Calculated properties

We ran MGGAC on tetragonal BaCa4Zn (110) in P4/mmm (10.8 Å thick) and found that its work function Φ is 2.60 eV. We ran r2SCAN on tetragonal Hf4VGa3 (100) in I4/mcm (10.4 Å thick) and found that its average DOS within approximately ±0.2 eV of the Fermi level is 0.926 states/eV per atom. Experiment gives LaAlSi2 (P-3m1) a volume of 21.80 Å³/atom (diffraction). When trigonal LaAlSi2 in P-3m1 is calculated with r2SCAN, the average volume per atom is 21.7 Å3/atom. We ran LDA on Ni_Ag in hexagonal BaAgSb in P63/mmc (1 in every 8 substituted) (remark: doubtful: the moment doesn't fit the electron count, so bands are partly filled on this k-mesh) and found that its total spin moment per cell is 0.555 μ_B and its largest atomic spin magnetic moment is 0.296 μ_B. We ran r2SCAN+rVV10 on monoclinic LiFeSn2O6 (001) in C2/c (11.0 Å thick) (remark: not the ground state) and found that its E_vac − E_CBM is 5.54 eV. We ran MS1 on rhombohedral HfNbTi3C5 in R3m and found that its average DOS within approximately ±0.4 eV of the Fermi level is 0.204 states/eV per atom. We ran r2SCAN on Sb_Sn (q = 0) in orthorhombic MnSn2SbO8 in Cmmm (24-atom simulation cell) and found that its mean radial displacement of the defect's first coordination shell (positive outward) is -0.062 Å and its displacement d_max of the most displaced host atom is 0.090 Å. When an ultrathin sheet of monoclinic Sb6S4Te5 in Cm (2 ML) is calculated with HSE06+D3(BJ), the calculated lowest direct bandgap is 0.906 eV and the harmonic average of the effective mass of holes over crystal directions is 0.638 m0. When the (11-20) surface of K3Cl2I in P-3m1 (11.4 Å film) is calculated with PBEsol, the VBM depth below vacuum is 5.26 eV. We ran vdW-DF2 on monoclinic Ca2RhF8 (001) in C2/m (4.2 Å thick) and found that its VBM depth below vacuum is 8.19 eV. We ran rVV10 on an ultrathin sheet of rhombohedral MgPSe3 in R-3 (2 ML) and found that its E_vac − E_CBM is 4.13 eV. We ran DD-RSH-CAM on Sc substituting for Sr in SrCa3O4 in Pm-3m (1 in 4) (remark: doubtful) and found that its total spin moment per cell is 0.000 μ_B and its largest atomic spin magnetic moment is 0.000 μ_B. We ran PBEsol on V_Y (q = 0) in hexagonal Mg3Y3Au2Ga in P-62m (27-atom simulation cell) and found that its average DOS within approximately ±0.4 eV of the Fermi level is 0.676 states/eV per atom. We ran r2SCAN on monoclinic Mg7YZn5 in C2 and found that its lattice parameter a is 10.90 Å, its unit cell dimension b is 9.648 Å and its c lattice constant is 5.378 Å. When Pd_Hf (q = 0) in tetragonal HfPd2Si2 in I4/mmm (25-atom simulation cell) is calculated with MS1, the average DOS within approximately ±0.4 eV of the Fermi level is 0.470 states/eV per atom. When cubic ScHfZn2 in Fm-3m is calculated with LDA, the average DOS within approximately ±0.2 eV of the Fermi level is 0.927 states/eV per atom and the mean carrier speed at the Fermi energy is 2.505 10⁵ m/s.